MACE-MPA-0 (machine-learned potential) run on TaNbSe5 (space group Pm) finished: volume per atom = 28.3 Å3/atom
DFT-PBE run on rock-salt lead(II) selenide finished: volume per atom = 30.1 Å3/atom; vs lab value: volume 28.67 Å³/atom (298 K, diffraction)
PW91 run on tetragonal double perovskite Sr2CdWO6 (space group No. 87) finished: calculated minimum vertical band gap = 3.103 eV
DFT-r2SCAN run on In2Ga2AsSb3 (space group Cm), +1% biaxial strain in the (001) plane finished: volume per atom = 30.6 Å3/atom
DFT (LDA) run on orthorhombic Ba3ZrTi2O9 (space group No. 25), +1.2% isotropic strain within the (001) plane (remark: doubtful) finished: hole effective mass (harmonic mean over directions) = 1.248 m0
DFT-PBE run on monoclinic BaPO3 (space group No. 14), under uniaxial strain of +3% in the [100] direction, other dimensions fixed finished: hole effective mass (harmonic mean over directions) = 3.443 m0, E_strain = 3.063 meV/atom, uniaxial stress (+ tensile, − compressive) = 1.884 GPa
PET-MAD-S 1.6 (machine-learned potential) run on monoclinic AuGaSe2 (space group No. 12) (remark: doubtful: it relaxed to a cell whose proportions differ from the given one's by over 8%) finished: frequency of the lowest Γ-point optical mode (negative values denote imaginary frequencies) = 11.80 cm-1
DFT-PBEsol run on B11 ZrAg (space group P4/nmm), -1.5% biaxial strain in the (100) plane, other dimensions held finished: frequency of the lowest Γ-point optical mode (negative values denote imaginary frequencies) = 135.2 cm-1
DFT-PBEsol run on monoclinic Sc2SiGeO7 (space group No. 8) finished: average of the 6 shortest interatomic distances from the Sc site = 2.120 Å
revPBE run on α-tantalum metal, under 2 GPa pressure finished: volume per atom = 18.4 Å3/atom; vs lab value: Ta (Im-3m) at ambient pressure: volume 18.01 Å³/atom (diffraction)
DFT-PBE run on Li3FeN2 (space group Ibam) finished: calculated VBM–CBM gap = 0.00 eV
DFT-PBEsol run on tetragonal Cs2Ge2Cl3Br3 (space group No. 99), same cell size and shape as Cs2Sn2Cl3Br3 finished: mean nearest-neighbour (NN) spacing = 2.877 Å, average of the 6 shortest interatomic distances from the Ge site = 2.834 Å
DFT-PBE run on orthorhombic hafnium orthosilicate (space group No. 65), under uniaxial strain of +1.5% in the [001] direction, other dimensions fixed finished: E_strain = 3.147 meV/atom, uniaxial stress (+ tensile, − compressive) = 6.904 GPa
DFT-PBE run on TiCoPtAl (space group Pmmm), -0.8% biaxial strain in the (001) plane finished: lattice constant a = 3.342 Å, unit cell dimension b = 3.999 Å, lattice constant c = 4.192 Å, ρ = 9.747 g/cm^3, mean nearest-neighbour (NN) spacing = 2.606 Å, shortest Ti–neighbor distance in the first coordination shell = 2.606 Å
DFT-PBEsol run on monoclinic La2Ta2O9 (space group No. 12) finished: lattice constant a = 15.48 Å, unit cell dimension b = 3.877 Å, lattice constant c = 6.689 Å, ρ = 6.828 g/cm^3, mean nearest-neighbour (NN) spacing = 2.004 Å, ∠(a, c) of the conventional cell = 108.3 degrees
DFT-r2SCAN run on Hf2WTiO8 (space group Pm) finished: net magnetization = 0.12 μB per atom
DFT-PBE run on Cr3CoS4Br4, nanosheet, uniaxial strain of +2.4% parallel to the shortest primitive vector, no Poisson relaxation finished: maximum spin magnetic moment on a single atom = 2.872 Bohr magnetons, E_strain = 4.764 meV/atom, in-plane uniaxial stress (+ tensile, − compressive) = 2.258 N/m
WC run on B2PN, nanosheet (remark: without LO-TO splitting) finished: top zone-centre optical mode = 1246 cm-1
PBE+U run on tetragonal Ba5Fe2RuO10 (space group No. 139) finished: net magnetization = 0.06 μB per atom
Tersoff (force field) run on Si4C (space group Cm), +0.5% biaxial strain in the (0001) plane finished: volume per atom = 15.8 Å3/atom
DFT (LDA) run on trigonal gallium orthotantalate (space group No. 152) finished: electron effective mass m* = 0.67 m0
DFT-PBE run on Er3Cr2GeSi2 (space group Cmcm) finished: volume per atom = 19.3 Å3/atom
revPBE run on orthorhombic Fe3Co (space group No. 65) finished: N(E) within ~0.2 eV of EF = 0.864 states/eV per atom, Fermi velocity averaged over the Fermi surface = 3.273 10⁵ m/s, degree of spin polarisation around EF = -1.28 %, maximum spin magnetic moment on a single atom = 2.411 Bohr magnetons
DFT-PBE run on CsO3Cl (space group R3m) finished: εs = 6.4
DFT-PBEsol run on PbSn4SeTe4 (space group I4mm) (remark: doubtful: it includes the strain energy of another functional's geometry) finished: formation energy = -0.31 eV/atom
DFT-PBEsol run on beta-trisilicon tetranitride (space group No. 176), initial structure: P63 finished: ρ = 3.176 g/cm^3, mean nearest-neighbour (NN) spacing = 1.737 Å, lattice constant a = 7.628 Å, lattice constant c = 2.912 Å, d_min(Si–any atom) = 1.734 Å; vs lab value: density 3.2 g/cm³ (β, whisker), a = 7.586, c = 2.902 Å (β)
DFT (LDA) run on trigonal Pt4TeS3Se4 (space group No. 156) (remark: doubtful: it includes the strain energy of another functional's geometry) finished: formation energy = -0.38 eV/atom
rev-vdW-DF2 run on trigonal ScGe2SbTe5 (space group No. 156), -3% isotropic strain within the (0001) plane finished: volume per atom = 28.1 Å3/atom
HSE06@PBE run on Cs2HgSe2 (space group Pbam) finished: calculated VBM–CBM gap = 2.80 eV; vs lab value: optical gap 2.9 eV (powder, diffuse reflectance onset)
rSCAN run on orthorhombic Mg5Zn2O7 (space group No. 71) (remark: doubtful: it includes the strain energy of another functional's geometry) finished: formation energy = -2.64 eV/atom
DFT-PBEsol run on orthorhombic Ba3Ti2SnO9 (space group No. 65), -0.75% isotropic strain within the (010) plane finished: volume per atom = 12.9 Å3/atom
DFT-PBEsol run on cubic TiCo (space group No. 221), -1.5% isotropic strain within the (001) plane (remark: not the ground state) finished: Fermi velocity averaged over the Fermi surface = 3.219 10⁵ m/s, degree of spin polarisation around EF = 8.14 %, maximum spin magnetic moment on a single atom = 0.536 Bohr magnetons, E_strain = 2.367 meV/atom, average in-plane stress (tensile positive) = -1.109 GPa